DFT results

Compound; Symmetry; Case; Theory; E_f [eV atom⁻¹]; experiment
LiIO3; P6_3; -; r²SCAN+D4; -1.04; formation enthalpy -122.35 kcal/mol, or -1.0611 eV/atom (298 K)
B1 CeN; -; -; BLYP; -1.48; formation enthalpy -78.2 kcal/mol (298 K)
BiCu3S3; P2_12_12_1; -; r2SCAN meta-GGA; -0.29; formation enthalpy -210 kJ/mol (at 298 K, by electromotive force measurements)
IrSn2; Fm-3m; -; PET-MAD (a learned potential that was trained on r²SCAN), at its own relaxed structure and not DFT's; -0.29; -
beta-Ga2O3; C2/m; -; r²SCANh; -2.11; formation enthalpy -1089.1 kJ/mol (β, monoclinic)
IrSb3; Im-3; -; HSEsol; -0.51; formation enthalpy -182 kJ/mol (powder, high-temperature direct synthesis calorimetry)
CsSbSe2; P2_1/c; -; GGA-PBE; -0.72; -
IrSi3; P6_3mc; -; BLYP; 0.25; -
CeCo3B2; P6/mmm; -; vdW-DF3-opt2; -0.51; -
Ni2HfGa; Fm-3m; -; BEEF-vdW; -0.54; -
iridarsenite (IrAs2); P2_1/c; -; vdW-DF2; -0.33; -
rock-salt SrO; Fm-3m; -; r²SCAN+rVV10; -3.04; formation enthalpy -589.1 kJ/mol (298 K)
YCo3B2; P6/mmm; -; r²SCAN+D3; -0.43; -
LaNiC2; Amm2; -; r²SCAN+D3; -0.34; -
Co2B; I4/mcm; -; MS2; -0.09; -
ferroelectric NaNO2; -; -; r2SCAN meta-GGA; -0.94; formation enthalpy -359 kJ/mol (rhombic, 298 K)
LiYbW2O8; P2/c; -; r²SCAN+D3; -2.67; -
α-MoSi2; -; geometry: r2SCAN; RPA; -0.44; formation enthalpy -132 kJ/mol (298 K, Knudsen effusion)
chalcopyrite LiGaTe2; I-42d; -; HSE06 hybrid DFT; -0.76; -
RbSc(SeO3)2; P6_3mc; -; GGA-PBEsol; -1.81; -
Na2Be4(B2O5)(BO3)2; P1; -; SCAN; -2.73; -
Ba2TiO4; P21/c; -; HSEsol; -3.19; formation enthalpy -2243 kJ/mol
wolframite InTaO4; P2/c; -; PBE0; -2.47; -
ScCl3; R-3; -; PET-OMat (a learned potential that was trained on PBE), at its own relaxed structure and not DFT's; -2.12; formation enthalpy -215 kcal/mol (BiI3 type, 298 K)